{"formula": "GeSiC2", "sg": "R3m", "xc": "r²SCAN", "volume [Å³ per atom]": 11.1}
{"formula": "Rh", "sg": "Fm-3m", "xc": "r²SCAN", "incompressibility [GPa]": 284, "experimental value": "bulk modulus 282 GPa (298 K)"}
{"formula": "K2AlH5", "sg": "P4/mmm", "xc": "LDA", "heat of formation [eV per atom]": -0.33}
{"formula": "aluminium sulphide (Al2S3)", "sg": "C2/m", "case": "at the lattice parameters of Ga2S3", "xc": "r2SCAN+D3(BJ)", "softest optical mode frequency at q = 0 (negative if unstable) [1/cm]": 74.67}
{"formula": "AuCd2AlS4", "sg": "I-42m", "xc": "r²SCAN", "crystal density [g/cm^3]": 5.201, "average nearest-neighbor distance [Å]": 2.366, "unit-cell parameter a [Å]": 5.753, "unit-cell parameter c [Å]": 11.13, "average nearest-neighbor distance at the 4-coordinate Au site [Å]": 2.544}
{"formula": "C49 hafnium disilicide", "xc": "MACE-MPA-0 (machine-learned potential)", "volume [Å³ per atom]": 16.1, "experimental value": "volume 16.23 Å³/atom (diffraction)"}
{"formula": "Hf2AlN", "sg": "C2/m", "xc": "rev-vdW-DF2", "electronic density of states near the Fermi level (within about 0.4 eV) [states/eV per atom]": 0.357}
{"formula": "SrCaCuGa", "sg": "Amm2", "xc": "LDA", "heat of formation [eV per atom]": -0.23}
{"formula": "CuPt4", "sg": "I4/m", "xc": "PET-MAD-S 1.6 (machine-learned potential)", "remark": "without LO-TO splitting", "highest phonon wavenumber at q = 0 (without LO–TO splitting) [1/cm]": 179}
{"formula": "Mg2NiCu3", "sg": "R-3m", "xc": "HSE06", "volume [Å³ per atom]": 14.2}
{"formula": "zirconium triselenide (ZrSe3)", "sg": "P2_1/m", "case": "-2% [010] uniaxial strain", "xc": "r2SCAN+D3(BJ)", "longest Se bond length in the first coordination shell [Å]": 2.887, "avg. transverse strain ε_T [%]": 0.444}
{"formula": "ordered Mg0.25Hg0.25Zn0.5Te", "sg": "P3m1", "case": "-3% (0001) biaxial strain", "xc": "r²SCAN", "E(ε) − E(0) [meV per atom]": 15.41, "direction-averaged in-plane stress σ_ip (positive for tension) [GPa]": -2.704}
{"formula": "SrRuIrSe6", "sg": "P312", "xc": "PBEsol+SOC", "theoretical energy gap [eV]": 0.00}
{"formula": "Rb2PtS2", "sg": "Immm", "xc": "RPA@r2SCAN", "heat of formation [eV per atom]": -1.13}
{"formula": "LiGeP2", "sg": "I-42d", "xc": "GGA-PBEsol", "electronic density of states near the Fermi level (within about 0.2 eV) [states/eV per atom]": 0.705}
{"formula": "Al3As2Sb", "sg": "P3m1", "xc": "LDA", "transverse elastic wave velocity in the polycrystal [km s⁻¹]": 3.088, "Debye temperature Θ_D from the average sound velocity [K]": 352.9}
{"formula": "InSiCN", "sg": "P3m1", "xc": "PET-OMat-S (machine-learned potential)", "heat of formation [eV per atom]": -0.06}
{"formula": "Ga2NP", "sg": "R3m", "case": "+3% (0001) biaxial strain", "xc": "HISS", "volume [Å³ per atom]": 16.0}
{"formula": "LiLaTiO4", "sg": "P4/nmm", "xc": "HSE06", "unit-cell parameter a [Å]": 3.734, "unit-cell parameter c [Å]": 12.23, "crystal density [g/cm^3]": 5.019, "average nearest-neighbor distance [Å]": 2.023, "experimental value": "a = 3.772, c = 12.083 Å (Ruddlesden-Popper type)"}
{"formula": "In3BP4", "sg": "R3m", "xc": "PET-MAD-S 1.6 (machine-learned potential)", "volume [Å³ per atom]": 22.2}
{"formula": "NaScCu2Cl6", "sg": "R-3", "xc": "r²SCAN", "highest Γ-point phonon frequency of the simulation cell [1/cm]": 308.4}
{"formula": "ordered Al0.75Ga0.25O", "sg": "P1", "xc": "r²SCAN", "theoretical smallest direct gap [eV]": 3.100}
{"formula": "LaNiBi", "sg": "F-43m", "xc": "LDA", "remark": "without LO-TO splitting", "highest phonon wavenumber at q = 0 (without LO–TO splitting) [1/cm]": 149}
{"formula": "Pd4Sn", "sg": "P2/m", "xc": "r²SCAN", "volume [Å³ per atom]": 17.4}